compound	symmetry	case	method	remark	result	experimental value
Mg6CuZn	I4/mmm	(100) surface, 8.8 Å film	HISS	doubtful	D(E) averaged from about 0.2 eV below to about 0.2 eV above E_F 0.300 states/eV per atom	-
Ca3Al2O6	I4/mmm	(101) surface, 7.2 Å film	HSE06	-	calculated VBM–CBM gap 4.28 eV	-
hexagonal TiZn3(0001)	P63/mmc, hexagonal	slab thickness = 6.4 Å	MS0	-	WF 4.22 eV	-
hexagonal CsH	P63/mmc, hexagonal	neutral hydrogen vacancy (V_{H}), 36-atom supercell	DD-r2SCANH	-	calculated largest energy gap near the Fermi level 2.383 eV; calculated gap between the highest occupied and lowest unoccupied levels 2.021 eV; total spin magnetic moment of the cell 1 Bohr magnetons; largest atomic spin magnetic moment 0.015 Bohr magnetons	CsH (Fm-3m): band gap 4.4 eV (at zero pressure)
trigonal Mg6Ag2Ga	P-3m1, trigonal	neutral gallium-on-silver antisite defect (Ga_{Ag}), 36-atom supercell	PBEsol	-	D(E) averaged from about 0.4 eV below to about 0.4 eV above E_F 0.314 states/eV per atom	-
orthorhombic Cd2GeAs4	Pnma, orthorhombic	bismuth atom occupying a cadmium lattice site (Bi_{Cd}), 1 of 8 replaced	r²SCAN	-	a 7.276 Å; lattice constant b 7.480 Å; c-axis lattice parameter 13.02 Å; mean distance between the dopant and its 4 nearest neighbours 2.901 Å; relative change in volume per atom 2.038 %	-
monoclinic CaAg2ZnF8	C2/m, monoclinic	-	r²SCAN	-	a 7.209 Å; lattice constant b 6.888 Å; c-axis lattice parameter 6.944 Å; theoretical density 4.576 g/cc; average nearest-neighbour interatomic distance 2.054 Å; angle between the a and c axes of the conventional cell 95.08 degrees	-
hexagonal TaTiPtAl3	P63mc, hexagonal	-	BLYP	-	D(E) averaged from about 0.4 eV below to about 0.4 eV above E_F 0.742 states/eV per atom; enthalpy of mixing ΔH_mix from the P63/mmc end members Ta2PtAl3 and Ti2PtAl3 12.96 meV per atom	-
tetragonal PuOCl	P4/nmm, tetragonal	-	SevenNet-0 (machine-learned potential)	-	mean atomic volume 18.3 A^3/atom	volume 18.22 Å³/atom (diffraction)
monoclinic WV2O5N	Cm, monoclinic	intermediate pair	HSEsol	-	D(E) averaged from about 0.4 eV below to about 0.4 eV above E_F 0.002 states/eV per atom; total spin magnetic moment of the cell 6 Bohr magnetons; largest atomic spin magnetic moment 1.626 Bohr magnetons	-
MgPd7Te2	I4/mmm	neutral Pd interstitial, 30-atom cell, from the pure elements	PBEsol	-	E_f 0.08 eV	-
orthorhombic BaMgS2	Pnma, orthorhombic	-	rev-vdW-DF2	doubtful: it includes the strain energy of another functional's geometry	E_f -1.90 eV/atom	-
tetragonal MnCo2Al3(110)	P4/mmm, tetragonal	slab thickness = 4.0 Å	r²SCAN	-	total magnetic moment per atom 1.09 Bohr magnetons per atom	-
monoclinic InCuHfSeS2	P21/m, monoclinic	-	PET-OMat-S (machine-learned potential)	-	E_f -0.89 eV/atom	-
fischesserite Ag3AuSe2	-	-	PET-OMAD-S+D3(BJ) (machine-learned potential)	-	E_f -0.01 eV/atom	formation enthalpy -77 kJ/mol (at 298 K, by galvanic cell measurements)
CrAu4	I4/m	-	r2SCAN-L	-	total magnetic moment per atom 0.80 Bohr magnetons per atom	-